- rhombohedral GeCrTe3 in No. 148: r2SCAN+rVV10 maximum local spin moment 3.316 μ_B [lab value: ordered moment 3 μB (layered van der Waals crystal, ferromagnetic, single crystal, for Cr, 10 K, magnetization)]
- triclinic Ca3At2I4 in No. 2: LDA+SOC calculated electronic band gap 2.71 eV
- tetragonal Zn2SSe in No. 115, under 4.5 GPa: DFT (LDA) calculated electronic band gap 1.81 eV
- MgYAuGa in F-43m, -1% uniaxial strain along [110]: DFT-HSE06 calculated electronic band gap 0.00 eV
- cubic Ni4AgNb in No. 216: MACE-MPA-0 (machine-learned potential) volume per atom 12.9 Å³/atom
- InAl3Sb4 in P3m1, +1% biaxial strain in the (11-20) plane: DFT-HSE06 lowest optical-branch frequency at the BZ center (negative for an imaginary mode) 36.26 cm-1
- beta-Nb2C in No. 162: PET-OMAD-S (machine-learned potential) E_f -0.56 eV atom⁻¹ [lab value: Nb2C (phase not stated): formation enthalpy -45.4 kcal/mol (298 K)]
- rhombohedral ZnK2Cs2P2 in No. 166, (11-20) biaxial strain, ε∥ = +1.5%, ε⊥ = 0: WC calculated minimum direct band gap 1.265 eV
- tetragonal SrBaO2 in No. 123: DFT-HSE06 E_f -2.61 eV atom⁻¹
- cubic Na3TeF in No. 221, (001) biaxial strain, ε = -0.8%: DFT-r2SCAN E_strain 0.610 meV per atom, avg. in-plane stress (+ = tension) -0.613 GPa
- orthorhombic Al3La in No. 59: vdW-DF2 volume per atom 23.5 Å³/atom
- Mg2Zn2S3Te in Amm2, at 4 GPa: DFT-HSE06 unit-cell parameter a 3.943 Å, cell length b 7.995 Å, lattice parameter c 11.26 Å, mass density 3.772 g/cc, mean nearest-neighbor separation 2.388 Å, distance from sulfur to the closest atom in its first coordination shell 2.341 Å
- anatase TiO2, +4.5% shear deformation between [001] and [100]: DFT-PBEsol direction-averaged optical dielectric constant 6.665, zero-frequency electronic refractive index (directional average) 2.582 [lab value: unstrained TiO2 (anatase, I41/amd): electronic permittivity 6.25 (at 600 nm), refractive index 2.5 (visible light, approximate average value)]
- hexagonal AlN in No. 194: N12 E_f -1.00 eV atom⁻¹ [lab value: AlN (wurtzite, P63mc): formation enthalpy -1.65 eV/atom (300 K)]
- monoclinic Al2Cu2Ru in No. 8: DFT-r2SCAN mass density 7.225 g/cc, mean nearest-neighbor separation 2.480 Å, unit-cell parameter a 8.912 Å, cell length b 3.248 Å, lattice parameter c 6.255 Å, β angle of the conventional unit cell 134.3 degrees
- orthorhombic Ti2N2O in No. 36: DFT (LDA) volume per atom 15.9 Å³/atom
- tetragonal Ag2PSe4 in No. 121: DFT-PBEsol (remark: doubtful: it relaxed to a cell whose proportions differ from the given one's by over 8%) density of states within about 0.2 eV of the Fermi energy 0.657 states/eV per atom, second-order elastic constant C11 30.32 GPa, second-order elastic constant C12 31.63 GPa, second-order elastic constant C13 28.20 GPa, second-order elastic constant C33 32.00 GPa, second-order elastic constant C44 2.93 GPa
- BaP3 in C2/m, +1% biaxial strain in the (100) plane: r2SCAN50 calculated minimum direct band gap 3.384 eV
- hexagonal TiAs in No. 187, (0001) biaxial strain, ε = -1%: DFT (LDA) volume per atom 16.4 Å³/atom
- cubic GaZnRhIr in No. 216, (110) biaxial strain, ε = -3%: DFT-PBEsol lowest optical-branch frequency at the BZ center (negative for an imaginary mode) 155.5 cm-1
- monoclinic Hg5CdSe2Te4 in No. 8: DFT-PBEsol shear modulus (VRH average) 14.02 GPa, Young's modulus (Voigt–Reuss–Hill average) 38.07 GPa, Hill-averaged Poisson ratio 0.357, longitudinal wave velocity of the polycrystalline aggregate 2.882 km/s, vt (polycrystal) 1.358 km/s, Debye temperature from elastic constants 142.6 K
- tetragonal CdPt4Co in No. 123: MACE-MPA-0 (machine-learned potential) volume per atom 15.5 Å³/atom
- rhombohedral Ru3MoSi4 in No. 146: SevenNet-l3i5 (machine-learned potential) shear modulus (VRH average) 60.46 GPa, Young's modulus (Voigt–Reuss–Hill average) 160.1 GPa, second-order elastic constant C11 260.9 GPa, second-order elastic constant C12 131.6 GPa, second-order elastic constant C13 84.75 GPa, second-order elastic constant C33 245.7 GPa
- tetragonal Ni2VHfGe4 in No. 99: DFT-HSE06 calculated electronic band gap 0.00 eV